Computed values

Crystal	Space group	Case	Functional	Remark	Result	measured
Sb2S3	C2/m	-	PBE+D3(BJ)	-	ρ 4.733 g/cm³; mean nearest-neighbour (NN) spacing 2.514 angstrom; unit-cell edge length a 14.01 angstrom; unit-cell parameter b 3.796 angstrom; lattice parameter c 9.006 angstrom; ∠(a, c) of the conventional cell 95.67 degrees	Sb2S3 (Pnma): density = 4.6 g/cm³ (293 K)
tetragonal In3LuMgZn3	P-4m2, No. 115	-	DFT (PBE)	-	density of electronic states g(E) within roughly 0.2 eV on either side of the Fermi level 0.368 states/eV per atom	-
tetragonal LaO2STi	P4/mmm, No. 123	at 8 GPa	r2SCAN meta-GGA	-	theoretical band gap 0.00 eV	-
orthorhombic BaO6SrZr2	Pmm2, No. 25	-	DFT (PBE)	-	formation enthalpy -3.28 eV atom⁻¹	-
tetragonal F6KSb	P4_2/mcm, No. 132	at 2.5 GPa	DFT (PBEsol)	-	unit-cell edge length a 5.120 angstrom; lattice parameter c 9.393 angstrom; ρ 3.707 g/cm³; mean nearest-neighbour (NN) spacing 1.974 angstrom; shortest Sb nearest-neighbour distance 1.896 angstrom; maximum distance from Sb to its first-shell neighbors 1.912 angstrom	F6KSb (P42/mcm) at ambient pressure: a = 5.16, c = 10.07 Å (single crystal, single-crystal X-ray diffraction); F6KSb (cubic, Ia-3) at ambient pressure: density = 3.457 g/cm³
C15 Fe2Zr	-	-	DFT-LDA	-	total magnetic moment per atom 0.79 μ_B/atom	saturation moment per atom = 1.04 μB (cubic Laves, polycrystal, 4.2 K, saturation magnetization)
orthorhombic AlIn2N3	Imm2, No. 44	-	r2SCAN meta-GGA	-	theoretical band gap 0.94 eV	-
trigonal Mo3ReS7Se	P3m1, No. 156	+2% biaxial strain in the (0001) plane	PBE+D3(BJ)	-	average volume per atom 18.0 Å³ per atom	-
PtNiAl2	Pmn21	-3% biaxial strain in the (100) plane	SevenNet-0 (machine-learned potential)	-	average volume per atom 13.6 Å³ per atom	-
rocksalt SeY	Fm-3m, No. 225	at 3 GPa	r2SCAN meta-GGA	-	average volume per atom 23.1 Å³ per atom	SeY (Fm-3m) at ambient pressure: volume = 23.76 Å³/atom (diffraction)
cuprite-type Ag2O	-	-	r2SCAN meta-GGA	-	single-crystal elastic constant C11 84.32 GPa; single-crystal elastic constant C12 83.47 GPa; single-crystal elastic constant C44 -1.60 GPa	-
BaPb3S2Se2	R-3m	-	DFT (PBE)	-	theoretical smallest valence-to-conduction band gap at the same k-point 0.882 eV	-
hexagonal HgS2Zn	P6_3mc, No. 186	-	MACE-MPA-0+D3(BJ) (machine-learned potential)	-	G_Hill 20.26 GPa; VRH Young's modulus 55.12 GPa; single-crystal elastic constant C11 89.62 GPa; single-crystal elastic constant C12 53.20 GPa; single-crystal elastic constant C13 45.93 GPa; single-crystal elastic constant C33 128.2 GPa	-
TaWN2	Imm2	+4.5% shear strain between [100] and [001]	DFT (PBE)	-	density of electronic states g(E) within roughly 0.2 eV on either side of the Fermi level 0.356 states/eV per atom; Fermi-surface average of v_F 5.327 10⁵ m/s; E_strain 15.19 meV per atom; shear component of the stress tensor 10.05 GPa	-
Cd3HgTe4	P3m1	-	r2SCAN meta-GGA	without LO-TO splitting	maximum zone-center phonon frequency (no LO-TO splitting) 154 cm⁻¹	-
tetragonal CaO6SnZr2	P4/mmm, No. 123	-	DFT (PBEsol)	-	ρ 5.227 g/cm³; mean nearest-neighbour (NN) spacing 2.216 angstrom; unit-cell edge length a 4.108 angstrom; lattice parameter c 8.229 angstrom; mean Ca-site bond distance (CN = 12) 2.866 angstrom	-
tetragonal Ni3V13	P4/mmm, No. 123	-	DFT (PBEsol)	-	average volume per atom 12.4 Å³ per atom	-
monoclinic LuO8Ta2Y	P2, No. 3	-	MACE-MPA-0 (machine-learned potential)	-	average volume per atom 12.6 Å³ per atom	-
orthorhombic AlB2N3	Imm2, No. 44	-	mBJ	-	orientationally averaged effective hole mass (harmonic average) 0.805 mₑ	-
orthorhombic N4Nb3Ta	Pmm2, No. 25	-1% biaxial strain in the (001) plane	DFT (PBEsol)	-	average volume per atom 10.3 Å³ per atom	-
cubic NRu3Zn	Pm-3m, No. 221	-	PET-OMat-S (machine-learned potential)	without LO-TO splitting	maximum zone-center phonon frequency (no LO-TO splitting) 343 cm⁻¹	-
monoclinic HfO4Zr	P2_1/c, No. 14	-	RPBE	-	average volume per atom 13.2 Å³ per atom	-
sulvanite Cu3NbS4	P-43m	-	r2SCAN meta-GGA	-	lowest optical phonon frequency at Γ (imaginary shown as negative) 76.88 cm⁻¹	-
tetragonal SSeZn2	P-4m2, No. 115	+0.5% biaxial strain in the (001) plane	DFT (PBE)	without LO-TO splitting	maximum zone-center phonon frequency (no LO-TO splitting) 268 cm⁻¹	-